crystal  space group  case  measured  functional  remark  result
KCs₂AsF₆  Fm3̄m  -  -  LDA  -  theoretical minimum direct band gap 4.641 eV
IrNaTe₂  P6₃/mmc  -0.75% biaxial strain in the (0001) plane  -  PBE0  -  theoretical minimum direct band gap 2.050 eV; ΔE vs. the undeformed cell 1.340 meV/atom; average of the two in-plane principal stresses (tension taken as positive) -1.099 GPa
PbAl₂Br₆  R3  on the lattice of Ga2PbBr6  -  HSEsol  -  theoretical minimum direct band gap 3.343 eV
Mo₂AgLaO₈  I4̄  +1.5% biaxial strain in the (001) plane  -  HSE06  -  theoretical minimum direct band gap 4.088 eV
AgMgKTe₂  I4̄m2  -  -  TASK  -  theoretical minimum direct band gap 3.237 eV
GaIn₄N₅  Imm2  -  Ga0.2In0.8N (alloy, P63mc): band gap = 0.98 eV (film, 10 K, photoluminescence)  sX-LDA  -  theoretical minimum direct band gap 0.407 eV
Ga5P3As2  I-4m2  on the lattice of In5P3As2  GaP0.6As0.4 (alloy, F-43m): smallest direct gap = 2.16 eV (polycrystal, 1e+17 carriers per cm³, 300 K, electroreflectance)  PBE0  -  theoretical minimum direct band gap 0.486 eV
B₆NP₅  Pmm2  -  -  evGW0@PBEsol  -  theoretical minimum direct band gap 1.766 eV
AuAgBa₂O₄  C2/m  +3.38% shear strain between [100] and [001]  -  r2SCAN  -  theoretical minimum direct band gap 1.266 eV
AgLaCaSe₃  P2₁/m  -  -  HSE06  -  theoretical minimum direct band gap 1.977 eV
GeC2N4  Pn-3m  on the lattice of SiC2N4  -  DD-r2SCANH  -  theoretical minimum direct band gap 7.862 eV
CdBr₃  C2  -  -  HSE06  -  theoretical minimum direct band gap 3.640 eV
Ge2STe3  Cm  on the lattice of Si2STe3  -  HSE06+D3(BJ)  doubtful: the gap is so narrow that the bands may be crossed or inverted  theoretical minimum direct band gap 0.514 eV
ScRbO₂  P6₃/mmc  -  -  PBEsol  -  theoretical minimum direct band gap 3.856 eV
GeHfO₄  P2₁/c  -  -  PBEsol0+SOC  -  theoretical minimum direct band gap 5.106 eV
InScN₂  C2/m  +2.4% uniaxial strain along [001]  -  HSE06  -  theoretical minimum direct band gap 2.636 eV
La₄S₂TeSeH₄  C2/m  -  -  DSH+SOC  -  theoretical minimum direct band gap 2.974 eV
MoWS₄  P6̄m2  +4.5% biaxial strain in the (0001) plane  unstrained MoWS4 (alloy, P63/mmc): smallest direct gap = 1.92 eV (80 K, reflectance)  N12-SX  -  theoretical minimum direct band gap 1.413 eV
HfSrO₃  R3̄  -  HfSrO3 (Pnma): band gap = 6.1 eV (film, spectroscopic ellipsometry)  DD-RSH-CAM  -  theoretical minimum direct band gap 7.823 eV
AlCsSi  P6₃/mmc  -  -  HSE06  -  theoretical minimum direct band gap 0.571 eV
SrC₂  P4₂/mnm  -  -  B1WC  -  theoretical minimum direct band gap 3.660 eV
RbCsHCl  R3m  -0.8% biaxial strain in the (0001) plane  -  GW (G₀W₀@PBE)  -  theoretical minimum direct band gap 5.735 eV
CdZn2S2Se  I-4m2  at 3 GPa  -  HSEsol  -  theoretical minimum direct band gap 2.425 eV
RhCuS₂  R3̄m  -  -  HSE06  -  theoretical minimum direct band gap 2.303 eV
In₂MgSeS₃  P1  -  -  r2SCAN0+SOC  -  theoretical minimum direct band gap 3.634 eV
Zn₂HgMgTe₄  P4̄m2  on the lattice of CdHgZn2Te4  -  M11-L  -  theoretical minimum direct band gap 1.868 eV
BaCaZnSb2  Cmc21  on the lattice of BaCaZnBi2  -  PBEsol  doubtful: the gap is so narrow that the bands may be crossed or inverted  theoretical minimum direct band gap 0.224 eV
WO₃  Pbcm  +1.5% uniaxial strain along [100]  unstrained WO3 (P21/c): smallest direct gap = 3.5 eV (direct optical gap, photoelectrochemical)  r2SCAN+SOC  -  theoretical minimum direct band gap 1.493 eV
Al₂Ga₄BAs₇  R3m  -  -  r2SCAN0  -  theoretical minimum direct band gap 1.494 eV
Al₅As₃Bi₂  R3m  on the lattice of Al5As3Sb2  -  r2SCAN+D3(BJ)  -  theoretical minimum direct band gap 0.443 eV
Cu2O  Fd-3m  -  Cu2O (cuprite, Pn-3m): band gap = 2.2 eV  HSE06  -  theoretical minimum direct band gap 2.649 eV
GaAl4As4Sb  Imm2  -  -  optB88-vdW  -  theoretical minimum direct band gap 1.072 eV